## monoclinic Be1 Cd2 Mg1 Te4 (010) [Cm], d_slab = 8.8 Å
HSE06 results
surface energy per unit area: 0.2 J/m²

## rhombohedral Mg1 Pb1 S2 (11-20) [R-3m], d_slab = 7.8 Å
N12 results
theoretical Eg (direct): 2.350 eV

## Ir3Rh2 [I4/mmm], neutral Ir vacancy (next to 4 Ir and 8 Rh), 25-atom cell
HSE06 results
D(E) averaged from about 0.4 eV below to about 0.4 eV above EF: 0.770 states/eV per atom

## tetragonal Ga1 Mg4 Sn1 [P4/mmm]
r2SCAN+D3(BJ)-ATM results
formation energy per atom: -0.2 eV per atom

## cubic In3 Se4 [P-43m]
PBEsol results
D(E) averaged from about 0.4 eV below to about 0.4 eV above EF: 0.349 states/eV per atom
GH: 4.28 GPa
isotropic Young's modulus in the Voigt–Reuss–Hill (VRH) scheme: 12.14 GPa
C11: 28.43 GPa
C12: 23.33 GPa
C44: 6.04 GPa

## orthorhombic Ge1 Nb4 Si3 W2 [Amm2]
HSE06 results
D(E) averaged from about 0.4 eV below to about 0.4 eV above EF: 0.449 states/eV per atom
mixing enthalpy with respect to P4/mbm Nb2WSi2 and P4/mbm Nb2WGe2: 0.117 meV/atom

## B19 MoRh (001), d_slab = 4.8 Å
PBEsol results
work function: 5.2 eV

## cubic Rh1 Ru1 Sn1 Zn1 (110) [F-43m], d_slab = 4.4 Å
HISS+SOC results
theoretical band-gap energy: 0.0 eV

## Sc3ZrGe2C2 [P3m1], Ti substituting for Zr, 1 in 4
SevenNet-l3i5 (machine-learned potential) results
substitutional energy: 0.1 eV

## wolframite-type ScTaO4 [P2/c], Ag substituting for Sc, 12.5% Ag
PBEsol results
total spin magnetic moment of the cell: 2 Bohr magnetons
highest spin magnetic moment among all atomic sites: 0.751 Bohr magnetons

## Hf6GeAs2 [P31m], neutral Ge-on-As antisite, 27-atom cell
r²SCAN results
average outward relaxation of the first-neighbor shell around the defect: -0.002 Å
largest host-atom relaxation distance: 0.007 Å

## Cd2Hg2ZnTe5 [I-4m2], (100) surface, 9.1 Å film
HSEsol results
electron affinity (EA): 4.0 eV

## tetragonal Li4 Np1 O5 [I4/m], neutral Vac_O (next to 4 Li and 2 Np), 30-atom supercell
r²SCAN results
total spin magnetic moment of the cell: 5 Bohr magnetons
highest spin magnetic moment among all atomic sites: 1.909 Bohr magnetons

## CrAlF6 [P-31c], neutral F vacancy, 48-atom cell, from the pure elements
r2SCAN+rVV10 results
E_form: 5.5 eV

## trigonal silver aluminum sulfide [P3m1], Mo_Ag, 1 out of 9
HSE06 results
theoretical largest energy gap near the Fermi level: 1.502 eV
theoretical gap between the highest occupied and lowest unoccupied levels: 1.502 eV
total spin magnetic moment of the cell: 5 Bohr magnetons
highest spin magnetic moment among all atomic sites: 3.161 Bohr magnetons
expt.: AgAlS2 (I-42d): band gap 3.19 eV (the energy of the direct band-edge exciton, at 300 K, by thermoreflectance spectroscopy, on a single crystal)

## tetragonal Be2 P2 Sr1 [I4/mmm]
mTASK results
theoretical band-gap energy: 1.7 eV

## Ba3Fe2BiO9 [P-3m1], neutral Fe vacancy, 30-atom cell
PBEsol+DMFT results
highest long-lived on-site d-electron moment in the paramagnetic (PM) phase: 3.745 Bohr magnetons
max. instantaneous d moment: 3.909 Bohr magnetons

## monoclinic Cr2 O4 Ti1 [C2/c]
TASK results
highest spin magnetic moment among all atomic sites: 3.721 Bohr magnetons

## cubic indium (001) [P4_132], d_slab = 6.0 Å
WC results
remark: doubtful
D(E) averaged from about 0.2 eV below to about 0.2 eV above EF: 0.436 states/eV per atom

## monoclinic Hf2 S4 Te2 V1 [C2/m]
PBEsol+SOC results
highest spin magnetic moment among all atomic sites: 1.459 Bohr magnetons
max. abs. orbital moment on a single atom: 0.035 Bohr magnetons

## monoclinic Cd2 Cu1 Ga1 S4 (010) [Cm], d_slab = 3.9 Å
r²SCAN results
electron affinity (EA): 3.6 eV

## tetragonal Ag3 Cu7 [P4mm]
MACE-MPA-0 (machine-learned potential) results
C44: 61.51 GPa
isotropic Poisson ratio (VRH): 0.365
aggregate compressional wave velocity VP: 4.090 km/s
aggregate shear-wave velocity VS: 1.885 km/s
Debye temperature (elastic): 263.1 K

## tetragonal Ir2 Pt1 Rh9 [P4/mmm], neutral H_i, 48-atom supercell
PBEsol results
remark: doubtful: the result may have an error that comes from the set-up or the analysis
D(E) averaged from about 0.4 eV below to about 0.4 eV above EF: 1.269 states/eV per atom

## NiGa3 [P42/mnm]
MACE-MPA-0 (machine-learned potential) results
volume per atom: 16 Å³/atom

## Nb6Mn5Ru [Immm]
MS-B86bl results
remark: doubtful: it includes the strain energy of another functional's geometry
formation energy per atom: -0.2 eV per atom

## orthorhombic Ba2 Co3 O5 [Immm]
PBEsol results
D(E) averaged from about 0.4 eV below to about 0.4 eV above EF: 0.788 states/eV per atom
spin polarization near the Fermi level: -61.27 %
highest spin magnetic moment among all atomic sites: 2.135 Bohr magnetons

## rhombohedral Bi1 Sb3 [R-3m]
PBEsol results
volume per atom: 31 Å³/atom

## monoclinic Mn2 Ti7 [C2/m]
r2SCAN-L results
theoretical band-gap energy: 0.0 eV

## orthorhombic Cs1 H1 O1 (010) [Pnma], d_slab = 8.6 Å
r2SCAN+rVV10 results
surface energy per unit area: 0.4 J/m²

## rhombohedral O1 Ti12 Zr6 [R-3m]
r²SCAN results
unit cell dimension a: 9.167 Å
c-axis lattice parameter: 14.49 Å

## B2 VRu, Ir_V, 1 out of 16
PBEsol results
substitutional energy: 0.1 eV

## rhombohedral C1 Ga1 Mo2 (11-20) [R3m], d_slab = 7.5 Å
HSE06 results
theoretical band-gap energy: 0.0 eV
expt.: bulk C1 Ga1 Mo2 (MAX phase): band gap 0 eV (a metal, no gap)